Computed values

Cs2InSbCl6 in Fm-3m by rev-vdW-DF2 → volume 34.5 Å³/atom
Mg7NiO8 in P4/mmm, no. 123 by r²SCAN+U → volume 9.3 Å³/atom
YMg4Al7C8 in P1 by r²SCANh → volume 12.0 Å³/atom
Sr3ThTl2Pb6 in P-3m1, no. 164 by r²SCAN+rVV10 → volume 32.8 Å³/atom
Ta3NbMo2C2N4 in Pm by DFT (r2SCAN) → volume 10.7 Å³/atom
Ca3Mn2P4 in C2/m, no. 12 by DFT (r2SCAN) → volume 20.6 Å³/atom
ThHfO4 in P21/c, no. 14 by hybrid DFT (HSE06) → volume 13.5 Å³/atom
MgTiN2 in I41/amd, no. 141 by DFT (r2SCAN) → volume 9.7 Å³/atom
NaMgAlAs2 in P2/m, no. 10 by DFT (r2SCAN) → volume 22.5 Å³/atom
hafnium trialuminide (HfAl3) in I4/mmm, no. 139 by DFT (r2SCAN) → volume 16.8 Å³/atom
α-lead tin fluoride in P4/nmm, no. 129 by r²SCAN+rVV10 → volume 15.6 Å³/atom
Ba4ZnGaN4 in Cmmm, no. 65 by optB86b-vdW → volume 22.0 Å³/atom
ordered HgSe0.5S0.5 in I-42d, no. 122 by DFT (r2SCAN) → volume 27.8 Å³/atom
SiP in P-3c1 by r²SCAN+rVV10 → volume 21.3 Å³/atom; vs expt.: SiP (Cmc21): volume 20.64 Å³/atom (293 K, diffraction)
Th2Si in I4/m, no. 87 by DFT (r2SCAN) → volume 27.3 Å³/atom
B2 DyMg by DFT (r2SCAN) → volume 27.2 Å³/atom; vs expt.: volume 27.13 Å³/atom (diffraction)
Rb5AlO4 in Pnma, no. 62 by DFT (r2SCAN) → volume 22.0 Å³/atom
orthorhombic inverse perovskite Ca3SiO in Pnma, no. 62 by DFT (r2SCAN) → volume 20.7 Å³/atom; vs expt.: volume 20.98 Å³/atom (diffraction)
Mg3GeN in Pm-3m, no. 221 by DFT (r2SCAN) → volume 15.2 Å³/atom
SrTiO3 in R3m by DFT (r2SCAN) → volume 12.0 Å³/atom; vs expt.: SrTiO3 (Pm-3m): volume 11.91 Å³/atom (diffraction)
LaCo3O6 in C2/m, no. 12 by DFT (r2SCAN) → volume 11.5 Å³/atom
Ca3Mg6Si5 in P63/m, no. 176 by DFT (r2SCAN) → volume 21.6 Å³/atom
Sc3Te2Se in R-3m by DFT (r2SCAN) → volume 23.5 Å³/atom
Y4N3 in I-43m, no. 217 by DFT-PBEsol → volume 16.8 Å³/atom